Computed values

compound & symmetry & system & observed & method & remark & result \\
\hline
η-AuSn4 & No. 68 & -1.5% [100] uniaxial strain & unstrained AuSn4 (Aea2): volume 24.84 Å³/atom (diffraction) & DFT-r2SCAN & - & average volume per atom 25.4 A^3/atom \\
Ag2ZnCd & No. 119 & lattice parameters set to Ag2ZnIn values & - & HSE03 & - & calculated energy band gap 0.00 eV \\
CdPbSSe & R3m & - & - & DFT (LDA) & - & CBM effective mass 0.52 m₀ \\
Au2Ni3Sn2 & No. 166 & - & - & DFT-HSE06 & - & calculated energy band gap 0.00 eV \\
ScAl3N4 & No. 156 & -3% isotropic strain within the (0001) plane & - & DFT-HSE06 & - & calculated energy band gap 4.09 eV \\
monoclinic Cu2SiS3 & - & +1.2% [001] uniaxial strain & - & DFT-PBEsol & without LO-TO splitting & highest Γ-point phonon frequency 539 cm⁻¹ \\
NaH3N3C3O3Cl & R3m & -2.25% biaxial strain in the (0001) plane, other dimensions held & - & DFT-HSE06 & - & calculated E_g^dir 6.599 eV \\
ZrNi2Si2 & I4/mmm & -1.5% biaxial strain in the (110) plane & - & PET-OMat-S (machine-learned potential) & without LO-TO splitting & highest Γ-point phonon frequency 513 cm⁻¹ \\
LaRu2SiAs & I4mm & - & - & DFT-r2SCAN & - & ρλ product along [001] 10.20 10⁻¹⁶ Ω m² \\
MgPb2S2Se & I4/mmm & - & - & DFT-PBEsol & - & lowest optical-branch frequency at the BZ center (negative for an imaginary mode) 36.63 cm⁻¹ \\
Mg2Zn3O5 & No. 160 & - & - & MACE-MPA-0 (machine-learned potential) & - & B_0 124 GPa \\
Hf2Co & No. 140 & - & - & MACE-MPA-0 (machine-learned potential) & - & lowest optical-branch frequency at the BZ center (negative for an imaginary mode) 70.66 cm⁻¹ \\
Hf4AgZnN2 & No. 187 & - & - & MS-PBEl & - & E_form -0.89 eV/atom \\
Lu4Te5S & No. 6 & - & - & DFT-HSE06 & - & highest phonon frequency at q = 0 for the cell used in the calculation 255.8 cm⁻¹; mixing energy relative to Lu2Te3 and Lu2S3 in the P21/m structure 6.402 meV/atom \\
Ag4I3Br & No. 121 & - & - & DFT (LDA) & - & calculated energy band gap 0.98 eV \\
Mg3ZnO4 & No. 221 & under 15 GPa & - & DFT-HSE06 & - & calculated E_g^dir 6.018 eV \\
Al3GaN2As2 & No. 35 & - & - & DFT-r2SCAN & without LO-TO splitting & highest Γ-point phonon frequency 532 cm⁻¹ \\
Te2SeSO8 & No. 8 & - & - & DFT-HSE06 & - & average volume per atom 15.8 A^3/atom \\
AgAuCu2Sn8 & No. 139 & - & - & DFT-HSE06 & without LO-TO splitting & highest Γ-point phonon frequency 146 cm⁻¹ \\
Ta2ZrVN4 & No. 99 & - & - & vdW-DF-cx & not the ground state; doubtful: it includes the strain energy of another functional's geometry & E_form -1.31 eV/atom \\
GaBNAs & No. 187 & -2% isotropic strain within the (0001) plane & - & HSE06+D3 & - & calculated E_g^dir 0.627 eV; elastic strain energy 23.96 meV/atom; average in-plane normal stress (+ tensile, − compressive) -11.94 GPa \\
K4SeSO6 & No. 156 & -3% equibiaxial strain in (0001), other strain components zero & - & DFT-PBEsol & - & lowest optical-branch frequency at the BZ center (negative for an imaginary mode) -77.87 cm⁻¹; average ε_∞ 2.673; long-wavelength refractive index n_∞ averaged over polarisation directions 1.635; linear birefringence (e-ray index minus o-ray index) -0.045 \\
ZnTa2O6 & P42/mnm & +3% uniaxial strain along [001], other dimensions held & unstrained ZnTa2O6 (Pbcn): static permittivity 38 (ceramic, at microwave frequency) & DFT-PBEsol & - & static dielectric constant 53.3 \\
TiNi2 & No. 227 & +1.6% [001] uniaxial strain & - & DFT-r2SCAN & - & average volume per atom 12.3 A^3/atom \\